PBEsol gives the (11-20) surface of delafossite CuGaO2 (space group R-3m) (7.4 Å film) a calculated band gap of 0.65 eV. When bulk CuGaO2 (R-3m) is measured, the band gap is 2.55 eV (powder, optical absorption).